Computed values

CuBiSCl2 (Cmcm) | HSEsol | calculated band gap: 1.62 eV; vs lab value: band gap 1.44 eV (polycrystal, optical transmission)
titanium monosilicide(010) slab (Cmmm), t$_{film}$ = 4.1 Å | PBEsol | surface energy: 1.28 J/m2
Al$_3$InSb$_2$As$_2$ (Cmm2) | PBE | bulk modulus: 53 GPa
SrAgSeF (P4/nmm) | PBE | volume: 20.7 Å³/atom